Computed values

tetragonal CrWO5 (space group P4/n, No. 85), element: Cr | PBEsol+U+V | mean U by linear response 7.37 eV | mean V to the ligands by linear response 1.90 eV | d share of the valence-band top by PBEsol+U+V 22 %
monoclinic BeAl4Te7 (space group C2, No. 5) | r²SCAN | shear modulus 22 GPa | Young's modulus 54 GPa
orthorhombic FeCo2B (space group Pnma, No. 62) | r²SCAN | volume 9.5 Å³/atom
tetragonal Ag7TlSe (space group P4/nmm, No. 129) | r²SCAN+rVV10 | energy of formation -0.09 eV/atom
trigonal ZrTiNb (space group P3m1, No. 156) | r²SCAN | bulk modulus 112 GPa
hexagonal Be5O2N2 (space group P6_3/mmc, No. 194) | r²SCAN | shear modulus 174 GPa | Young's modulus 414 GPa
orthorhombic Cr9C7N2 (space group Amm2, No. 38) | r²SCAN | volume 8.1 Å³/atom
trigonal Li6Mg7Ni12Ta2O27 (space group P-3m1, No. 164) | r²SCAN+U | largest atomic moment 1.67 μB | magnetisation 0.00 T | lead of parallel spins over the best other order -48 meV per magnetic atom
hexagonal IrBe(11-23) surface (space group P-6m2, No. 187) | r²SCAN | work function 4.94 eV
MgPtTeO6 (space group P42nm), temperature: 300, mass of: Mg, mass: 65.4 | Boltzmann equation in r²SCAN, with Mg's mass set to 65.4 | mean lattice thermal conductivity at 300 K by the Boltzmann equation in r2SCAN, with one element's mass changed 27.54 W/(m K) | lattice thermal conductivity in its best direction at 300 K by the Boltzmann equation in r2SCAN, with one element's mass changed 32.67 W/(m K) | lattice thermal conductivity in its worst direction at 300 K by the Boltzmann equation in r2SCAN, with one element's mass changed 24.98 W/(m K) | ratio of the best direction's lattice thermal conductivity to the worst's at 300 K by the Boltzmann equation in r2SCAN, with one element's mass changed 1.31 | mean lattice thermal conductivity with one isotope of each element at 300 K by the Boltzmann equation in r2SCAN, with one element's mass changed 28.62 W/(m K) | mean width of the phonons, as a share of their frequency, at 300 K by the Boltzmann equation in r2SCAN, with one element's mass changed 0.59 %
monoclinic Zn3HfTaN5 (space group P2_1, No. 4), temperature: 300 | Boltzmann equation in the hybrid HSE06 | mean lattice thermal conductivity at 300 K by the Boltzmann equation in HSE06 16.33 W/(m K) | lattice thermal conductivity in HSE06 at 300 K in the worst direction 14.3 W/(m K) | ratio of the best direction's lattice thermal conductivity to the worst's at 300 K by the Boltzmann equation in HSE06 1.23 | mean width of the phonons, as a share of their frequency, at 300 K by the Boltzmann equation in HSE06 0.83 % | share of the lattice thermal conductivity that is tunnelling between modes at 300 K by the Boltzmann equation in HSE06 1.39 %
KZn2O2 (space group I4/mmm) | r²SCAN | least plasma energy over polarisations 0.83 eV | ratio of the second-greatest to the greatest of the three principal plasma energies 1 | share of sunlight that a flat surface absorbs 57 % | transmittance of daylight through a film 10 nm thick 88 % | plasmonic quality −ε1/ε2 at 633 nm 0.22 | reflectance at 633 nm 44 %
hexagonal HgGa2Se2 (space group P-6m2, No. 187) | HSE | theoretical least direct gap 2.00 eV
Sb4TeSe5 (space group R-3m) | HSE | theoretical least direct gap 0.44 eV
tetragonal CuHg2GaS4 (space group I-4, No. 82) | HSE | theoretical least direct gap 0.98 eV | theoretical band gap with spin-orbit coupling 0.97 eV
cubic Ca3CdO (space group Pm-3m, No. 221), spin-orbit: if heavy | anisotropic Eliashberg theory in r²SCAN | superconducting temperature by anisotropic Eliashberg theory in r2SCAN, with any correction for spin-orbit coupling 0.0 K
monoclinic Gd2FeOsB4 (space group P2_1/m, No. 11) | r²SCAN | shear modulus 115 GPa | Young's modulus 280 GPa
cubic CaMgPdSn (space group F-43m, No. 216) | HSE | theoretical band gap 0.00 eV
monoclinic TiNbVO6 (space group C2/m, No. 12) | HSE | theoretical band gap 2.60 eV
Ca3AgHgN3 (space group I4mm) | r²SCAN+rVV10 | bulk modulus 88 GPa
LiNiO2 (space group C2/m) | r²SCAN+U | volume 8.4 Å³/atom
HfGeO4 (space group I41/a) | HSE | theoretical least direct gap 6.36 eV | theoretical band gap with spin-orbit coupling 6.20 eV
orthorhombic BaAu2SnTe4 (space group I222, No. 23) | HSE | lattice thermal conductivity in its best direction at 300 K by the Boltzmann equation in HSE06 0.53 W/(m K)
rock-salt SnAs | r²SCAN | density 6.77 g/cm³ | energy above competing phases 29 meV/atom | cohesive energy 3.11 eV/atom | states at Fermi level 0.31 per eV per atom
CsYAgTe3 (space group Cmcm) | optB86b-vdW | energy of formation -0.96 eV/atom
orthorhombic CdAs2 (space group Pna2_1, No. 33), temperature: 300, bands: hse06, carriers: holes, doping: 19 | strained cells' levels (r²SCAN, without spin-orbit coupling) | holes' deformation potential 1.2 eV
VW2O6 (space group P42/mnm) | r²SCAN | volume 10.8 Å³/atom
chalcopyrite ZnSiP2 | r²SCAN | energy of formation -0.40 eV/atom; vs experiment: formation enthalpy -123.9 kJ/mol
Nb4MoBe2Si (space group I4/mcm) | r²SCAN | shear modulus 112 GPa | Young's modulus 283 GPa
monoclinic Cs2RbBaBiZrTe3 (space group P2_1/c, No. 14) | r²SCAN | theoretical least direct gap 1.72 eV
rhombohedral InTe (space group R3m, No. 160), temperature: 300 | r²SCAN+rVV10 | lattice thermal conductivity along c at 300 K by the Boltzmann equation in r2SCAN 1.13 W/(m K); vs experiment: InTe (I4/mcm): thermal conductivity 1.2 W/(m K) (single crystal, along c, 300 K, less the electrons' part, PPMS thermal transport option)
hexagonal Mg2HfZr3N6 (space group P6_3/mmc, No. 194) | r²SCAN | shear modulus 149 GPa | Young's modulus 362 GPa